DFT results

[r²SCAN] americium dioxide (Fm-3m, No. 225): E_f = -3.25 eV atom⁻¹ [experiment: formation enthalpy -932.3 kJ/mol (298 K, solution calorimetry)]
[SCAN] NaCuHgSiS4 (I-4, No. 82) (remark: doubtful: it includes the strain energy of another functional's geometry): E_f = -0.69 eV atom⁻¹